Simulation summary

crystal	symmetry	system	theory	remark	calculated band gap [eV]	measured
ZnSeF	C2	+2.4% biaxial strain in the (001) plane, other dimensions held	r2SCAN+D3(BJ)-ATM	-	1.71	-
MgTiCu4	F-43m	-	HSE06	-	0.00	-
AlIn₃P₃Sb	Pm	-	PBE0	-	1.51	-
CdMgS₂	R3m	-	DD-r2SCANH	-	3.58	-
Ag₃Sc₂Au₂Zn	P-4m2	-	BLYP	-	0.00	-
Ca3ZnAl3Ga2	P-62m	-	LDA	-	0.00	-
Ca₃PbF₈	Pm-3m	+0.8% biaxial strain in the (001) plane	HSE06	-	6.42	-
Ba4Y3LuO10	Cm	-3% biaxial strain in the (010) plane, other dimensions held	DSH+SOC	-	5.53	-
Ti₂MoZr₆N₃	C2/m	-2% uniaxial strain along [010]	r²SCAN	-	0.00	-
ZrSe₂	P6₃mc	-	HSE06	-	1.10	ZrSe2 (1T, P-3m1): band gap = 1.2 eV
Ti5MoC3N3	P3m1	-	HSE06	-	0.00	-
Al₈P₄As₃Sb	P3m1	-0.75% uniaxial strain along [11-20]	HSE06	-	0.85	-
BaSrPF	P4/nmm	-	EV93	-	1.64	-
ZrMo2B2	I4/mmm	-	LDA+SOC	-	0.00	-
Rh₂PdAl	P4/mmm	on the lattice of Rh2CuAl	HISS	-	0.00	-
NaSrGaF₆	P312	-	MS-PBEl	-	6.73	-
MgNiTh₂N₄	Pmm2	+4.5% shear strain between [001] and [100]	HSE12s	doubtful	1.78	-
AuInTe₂	P1	+1.6% biaxial strain in the (001) plane, other dimensions held	MS0	-	1.02	-
Ba₄MgS₅	R-3m	on the lattice of Ba4MgSe5	r2SCAN+D3(BJ)	-	2.60	-
GePb₂Si₂C₄Sn	P1	+1% uniaxial strain along [001]	HSE06	-	1.08	-
Cu₂GeS₂Te	Imm2	+2% uniaxial strain along [010]	HSE12s	-	1.12	-
GaInN2	Pmn21	on the lattice of ScInN2	TPSSh	-	0.45	In0.5Ga0.5N (alloy, wurtzite, P63mc): band gap = 1.75 eV (film, 295 K, optical absorption)
GaAl₃P₃Sb	Cm	-	r²SCAN	-	0.66	-
BiAlS₃	P2₁/m	-	HSE06	-	2.18	-